Computed values

According to r²SCAN, CrIr5P in P4/mmm has a saturation magnetisation μ_0M_s of 0.15 T and a spin polarisation at the Fermi level of 31 %.
At the r²SCAN level, Sc3AgAl in Cmcm shows a saturation magnetisation μ_0M_s of 0.17 T and a spin polarisation at the Fermi level of 27 %.
According to r²SCAN, RhPt3 in Pm-3m has a saturation magnetisation μ_0M_s of 0.40 T and a spin polarisation at the Fermi level of -3 %.
According to r2SCAN+rVV10, Cs2Zn2PuTe4 in C2/m has a saturation magnetisation μ_0M_s of 0.20 T and a spin polarisation at the Fermi level of 73 %.
According to r2SCAN+U+rVV10, CsMnICl6 in C2 has a saturation magnetisation μ_0M_s of 0.12 T.
According to r²SCAN, K2Ba2NpO6 in C2/m has a saturation magnetisation μ_0M_s of 0.050 T.
At the r²SCAN level, HfMnCo2Ir2Al2 in P-4m2 shows a saturation magnetisation μ_0M_s of 0.53 T and a spin polarisation at the Fermi level of 77 %.
According to r²SCAN, YbAl2C2 in P-3m1 has a saturation magnetisation μ_0M_s of 0.025 T and a spin polarisation at the Fermi level of -82 %.
According to r²SCAN, Co4Ni8Cu in C2/m has a saturation magnetisation μ_0M_s of 1.13 T and a spin polarisation at the Fermi level of -69 %.
At the r2SCAN+U level, La4CuMn3O12 in P-1 shows a saturation magnetisation μ_0M_s of 0.49 T and a spin polarisation at the Fermi level of 100 %.
According to r²SCAN, CaY4Mg5 in P4/mmm has a saturation magnetisation μ_0M_s of 0.011 T and a spin polarisation at the Fermi level of -4 %.
According to r2SCAN+rVV10, VMoSe2S2 in P-6m2 has a saturation magnetisation μ_0M_s of 0.10 T and a spin polarisation at the Fermi level of -9 %.
According to r²SCAN, Ni6Be5B in Cmmm has a saturation magnetisation μ_0M_s of 0.14 T and a spin polarisation at the Fermi level of 13 %.
According to r²SCAN, Sc2Fe17C2 in C2/m has a saturation magnetisation μ_0M_s of 1.88 T and a spin polarisation at the Fermi level of 21 %.
According to r²SCAN, Ba4Zn5Al in I4mm has a saturation magnetisation μ_0M_s of 0.035 T and a spin polarisation at the Fermi level of 68 %.
According to r2SCAN+U, Mn6O5F7 in C2 has a saturation magnetisation μ_0M_s of 1.43 T and a spin polarisation at the Fermi level of 100 %.
According to r²SCAN, LaScSi in P4/nmm has a saturation magnetisation μ_0M_s of 0.25 T and a spin polarisation at the Fermi level of -17 %.
According to r2SCAN+rVV10, K3LiU3S8 in R-3m has a saturation magnetisation μ_0M_s of 0.17 T.
According to r²SCAN, Y2Ni7 in P6_3/mmc has a saturation magnetisation μ_0M_s of 0.16 T and a spin polarisation at the Fermi level of -44 %. In the lab, Y2Ni7 (3-layer polytype, R-3m) shows a saturation moment per atom of 0.06244 μB (polycrystal, 5 K, magnetisation to 9 T).
At the r²SCAN level, Ni2VAl in P4/mmm shows a saturation magnetisation μ_0M_s of 0.54 T and a spin polarisation at the Fermi level of 37 %.
At the r2SCAN+rVV10 level, La6IrTe2 in P-62m shows a saturation magnetisation μ_0M_s of 0.019 T and a spin polarisation at the Fermi level of -10 %.
At the r²SCAN level, Na4BaCu3F12 in Im-3 shows a saturation magnetisation μ_0M_s of 0.14 T.
At the r²SCAN level, CaNpZrO6 in P-31c shows a saturation magnetisation μ_0M_s of 0.089 T.
According to r²SCAN, Y5Pd2Pt in I4/mcm has a saturation magnetisation μ_0M_s of 0.055 T and a spin polarisation at the Fermi level of 9 %.